When ZrWO4 (space group No. 44) is calculated with SOGGA, the calculated band gap E_g is 0.00 eV.

We ran DFT (PBEsol) on Ta2PdRh3Al2 (space group I4mm) and found that its calculated band gap E_g is 0.00 eV.

We ran DFT (PBEsol) on BaCdBiH (space group P3m1) (on the lattice of BaMgBiH) and found that its calculated band gap E_g is 0.49 eV.

We ran DD-RSH-CAM on rock-salt calcium telluride and found that its calculated band gap E_g is 2.64 eV. Experiment gives CaTe (Fm-3m) an optical gap of 4.1 eV.

We ran hybrid DFT (HSE06) on SnZn2SiO6 (space group No. 146) (biaxial ε_∥ = +2.4%, (11-20) plane) and found that its calculated band gap E_g is 3.64 eV.

We ran DFT (r2SCAN) on Na2InAlS4 (space group I-4) and found that its calculated band gap E_g is 3.26 eV.

When InAg6 (space group No. 12) (at the lattice parameters of Ag6Al) is calculated with r²SCAN+SOC, the calculated band gap E_g is 0.00 eV.

When AlGe (space group No. 8) is calculated with optB88-vdW, the calculated band gap E_g is 0.00 eV.